{"formula": "Cd2MnZnTe4", "sg": "Cm", "case": "+1% uniaxial strain along [100]", "xc": "DFT (PBEsol)", "max. atomic spin moment m_s [μ_B]": 4.206, "strain energy per atom [meV per atom]": 0.487, "applied uniaxial stress (σ > 0 for tension) [GPa]": 0.508}
{"formula": "K2ReI6", "sg": "Fm-3m", "xc": "DFT (PBEsol)", "remark": "not the ground state", "max. atomic spin moment m_s [μ_B]": 2.016}
{"formula": "Li2CoCl4", "sg": "Cmmm", "case": "+1% uniaxial strain along [010]", "xc": "DFT (PBEsol)", "max. atomic spin moment m_s [μ_B]": 2.464, "strain energy per atom [meV per atom]": -0.768, "applied uniaxial stress (σ > 0 for tension) [GPa]": -0.252, "measured": "unstrained Li2CoCl4 (Cmmm): ordered moment = 2.1 μB (for Co, 1.5 K, zero-field neutron powder diffraction)"}
{"formula": "V₈NaO₁₃", "sg": "P1", "xc": "PBE+U", "max. atomic spin moment m_s [μ_B]": 1.870}
{"formula": "Mn2SeTe", "sg": "P-6m2", "xc": "optB88-vdW", "max. atomic spin moment m_s [μ_B]": 4.195}
{"formula": "GaNi₃Ta₂", "sg": "P6₃/mmc", "xc": "DFT (PBE)", "max. atomic spin moment m_s [μ_B]": 0.000}
{"formula": "CdI2-type iron dibromide", "sg": "P3̄m1", "xc": "HSE06 hybrid DFT", "remark": "doubtful: the run may have ended in a false, metastable or unconverged electronic or spin state", "max. atomic spin moment m_s [μ_B]": 3.633, "measured": "ordered moment = 4.4 μB (hexagonal, for Fe, neutron diffraction)"}
{"formula": "ZnMn", "sg": "Pm3̄m", "xc": "HSE03", "max. atomic spin moment m_s [μ_B]": 3.969, "measured": "Mn0.50Zn0.50 (alloy, β1, CsCl type, Pm-3m): ordered moment = 3.4 μB (for Mn, canted, total Mn moment, neutron diffraction)"}
{"formula": "chromium(III) oxide chloride", "case": "2D sheet", "xc": "r2SCAN meta-GGA", "max. atomic spin moment m_s [μ_B]": 2.446}
{"formula": "MnTi2As2O10", "sg": "P21/c", "xc": "r2SCAN meta-GGA", "max. atomic spin moment m_s [μ_B]": 4.530}
{"formula": "CrMoO6", "sg": "P4/mmm", "xc": "DFT (PBEsol)", "remark": "doubtful", "max. atomic spin moment m_s [μ_B]": 0.000}
{"formula": "HFeO2", "sg": "C2/c", "xc": "DFT (PBEsol)", "max. atomic spin moment m_s [μ_B]": 3.601, "measured": "HFeO2 (Pnma): ordered moment = 3.8 μB (powder, for Fe, quoted from Bocquet and Kennedy)"}
{"formula": "PtFeGe₂", "sg": "P2₁", "xc": "r2SCAN meta-GGA", "max. atomic spin moment m_s [μ_B]": 2.379}
{"formula": "AlMn₃Li₄O₈", "sg": "C2", "xc": "PBE+U", "max. atomic spin moment m_s [μ_B]": 3.850}
{"formula": "VWS₃Te", "sg": "P3m1", "xc": "HSEsol", "max. atomic spin moment m_s [μ_B]": 1.119}
{"formula": "NbVBa₂O₆", "sg": "P4/mmm", "case": "under uniaxial strain of -0.75% in the [001] direction", "xc": "DFT (PBEsol)", "remark": "doubtful", "max. atomic spin moment m_s [μ_B]": 1.338}
{"formula": "Fe₂CsO₃", "sg": "C2/m", "xc": "PBE+U", "max. atomic spin moment m_s [μ_B]": 4.270}
{"formula": "rhombohedral bismuth iron oxide", "xc": "WC", "max. atomic spin moment m_s [μ_B]": 3.741, "measured": "ordered moment = 3.75 μB (R3c, for Fe)"}
{"formula": "Co2GaO3F", "sg": "Pnma", "xc": "r2SCAN meta-GGA", "max. atomic spin moment m_s [μ_B]": 2.710}
{"formula": "HfVTi2O8", "sg": "Cmm2", "xc": "LAK", "max. atomic spin moment m_s [μ_B]": 0.970}
{"formula": "CuZnRb₂Cl₆", "sg": "P3̄m1", "xc": "HSE06 hybrid DFT", "max. atomic spin moment m_s [μ_B]": 0.523}
{"formula": "VCu₃I₆O₁₈", "sg": "P1̄", "xc": "PBE+U", "max. atomic spin moment m_s [μ_B]": 1.890}
{"formula": "Rb2V2O3F2", "sg": "C2/m", "xc": "PBE+U", "max. atomic spin moment m_s [μ_B]": 1.840}
{"formula": "Cu₂Na₂TeO₆", "sg": "C2/m", "xc": "r2SCAN meta-GGA", "max. atomic spin moment m_s [μ_B]": 0.650}